With r2SCAN+SOC, we obtain for Sb-site Ga (site 3 of 3) in lanthanum nickel antimonide (La4Ni3Sb8) [Fmm2] (1 in every 16 substituted) a density of states N(E) averaged over approximately EF ± 0.4 eV of 0.519 states/eV per atom. Calculations on a neutral vanadium vacancy (site 3 of 5) in V14MoIr intermetallic [P4/mmm] (supercell of 32 atoms) with EV93 yield a density of states N(E) averaged over approximately EF ± 0.4 eV of 1.254 states/eV per atom. Calculations on V3PO7 [R3m] with r2SCAN+D3(BJ)-ATM (remark: doubtful: it includes the strain energy of another functional's geometry) yield a formation energy from the elements of -2.58 eV/atom. With HSEsol, we obtain for Zr3Hf2C2N3 [I4/mmm] a density of states N(E) averaged over approximately EF ± 0.2 eV of 0.205 states/eV per atom. Calculations on the (100) facet of LaPt2Zn2 intermetallic [I4/mmm] (8.0-Å-thick slab) with HISS yield a work function Φ of 3.76 eV. With DFT-PBEsol, we obtain for N substituting for Se (next to 2 Cu and 2 Ge) in orthorhombic Cu2GeSe3 [Imm2] (1 in 15) (remark: doubtful: it relaxed to a cell whose proportions differ from the given one's by over 8%) an energy of substitution of 1.18 eV. With BEEF-vdW, we obtain for Zn-site Au in Zr5ZnSn3 intermetallic [P63/mcm] (1 in every 4 substituted) (remark: doubtful: it includes the strain energy of another functional's geometry) an energy of substitution of 0.03 eV. With DFT-r2SCAN, we obtain for cobalt chromium selenide (CoCr2Se4) [C2/m] an atomic volume of 18.5 Å³/atom. With DFT-HSE06, we obtain for Y substituting for W in W [Im-3m] (1 in 32) an energy of substitution of 2.52 eV. Calculations on Mn2CoPtNi8 intermetallic [P2/m] with DFT-PBEsol yield a formation energy from the elements of -0.04 eV/atom. Calculations on the (11-20) facet of magnesium lanthanum vanadium oxide (MgLa2VO6) [R-3] (5.5-Å-thick slab) with DFT-HSE06 yield a calculated band gap of 3.11 eV. Calculations on a neutral Bi vacancy (next to 2 S and 4 Te) in a sheet of ordered BiSbS0.5Te2.5 (supercell of 20 atoms) with DFT-r2SCAN yield a separation of the outermost nuclei along the surface normal of 7.638 Å. Calculations on ZnCd2SeTe2(010) surface [Cm] (6.6-Å-thick slab) with DFT-HSE06 yield a surface energy per unit area of 0.28 J m-2. With DFT-r2SCAN, we obtain for ordered Ba0.5Ca1.5Pt3Cu [R3m] a formation energy from the elements of -0.81 eV/atom. Calculations on a neutral Ni vacancy (site 1 of 4) in Mg3HfNi8 intermetallic [Cm] (supercell size: 36 atoms, reference: pure elements) with PET-OMat-S (machine-learned potential) yield a formation energy of 1.70 eV. Calculations on the (100) surface of Sc2Pd2Ag [P4/mbm] (11.0 Å film) with HISS yield a calculated band gap of 0.00 eV. With DFT-PBEsol, we obtain for ordered Mg0.5Zn0.5Te0.125Se0.875 [Pm] a formation energy from the elements of -0.89 eV/atom. With PET-OMat-S (machine-learned potential), we obtain for As14Au2Te19 [P1] (two solute atoms far from each other) (remark: doubtful: it includes the strain energy of another functional's geometry) an E(pair) − E(isolated defects) of -0.481 eV. With DFT-r2SCAN, we obtain for Fe2CoPt5Ni4 [P1] a magnetic moment per atom of 1.11 Bohr magnetons per atom. Calculations on Ge4Si3C [Cm] with DFT-r2SCAN yield a density of states N(E) averaged over approximately EF ± 0.4 eV of 0.057 states/eV per atom. With HSE03, we obtain for potassium strontium zinc selenide (K2SrZn2Se4) [C2/m] a calculated band gap of 2.35 eV. With rVV10, we obtain for ordered In0.5Ga0.5GeTe3 [P312] an atomic volume of 32.1 Å³/atom. Calculations on ScPtSn [P63mc] with r2SCAN+SOC yield an atomic volume of 20.1 Å³/atom. Experiment gives ScPtSn (P-62c) a volume of 19.13 Å³/atom (diffraction). With DFT (LDA), we obtain for titanium cobalt nickel silicide (TiCo2NiSi2) [P21/m] a density of states N(E) averaged over approximately EF ± 0.4 eV of 0.685 states/eV per atom. Calculations on neutral antisite S on the As sublattice in NiAsS [P213] (supercell of 24 atoms) with DFT-r2SCAN yield an average outward displacement of the defect's nearest neighbors of -0.057 Å and a largest atomic shift in the host crystal of 0.112 Å. With DFT-HSE06, we obtain for the (0001) facet of Pt3Al2 intermetallic [P63/mmc] (13.0-Å-thick slab) a work function Φ of 4.85 eV. Calculations on the (010) facet of manganese cobalt aluminum boride (MnCoAlB2) [Amm2] (7.2-Å-thick slab) with DFT-HSE06 yield a density of states N(E) averaged over approximately EF ± 0.2 eV of 0.193 states/eV per atom, a spin polarisation near the Fermi level of 0.86 % and a maximum site-projected spin moment of 3.422 μB. With DFT-r2SCAN, we obtain for Ta4WRu3 intermetallic [I4/mmm] a density of states N(E) averaged over approximately EF ± 0.4 eV of 0.812 states/eV per atom. With DFT-PBEsol, we obtain for Ni substituting for Ge in post-perovskite MgGeO3 [Cmcm] (1 in 6) (remark: doubtful) a calculated largest energy gap near the Fermi level of 1.356 eV. In experiments on undoped MgGeO3 (Pbca), the optical gap is 5.68 eV (polycrystal, 295 K, diffuse reflectance). Calculations on As-site Sn in Cu3AsS4 [I-42m] (1 in every 4 substituted) with DFT-PBEsol yield an energy of substitution of -1.04 eV. With DFT-HSE06, we obtain for Mg-site Li (site 1 of 3) in ordered Mg0.375Cd0.125Zn0.5S [P3m1] (1 in every 9 substituted) a calculated largest energy gap near the Fermi level of 3.058 eV and a calculated HOMO-LUMO gap of 0.000 eV. Calculations on the (110) surface of Mg2GeO4 [Pbam] (8.9 Å film) with DFT-HSE06 yield an ionisation energy of 6.00 eV.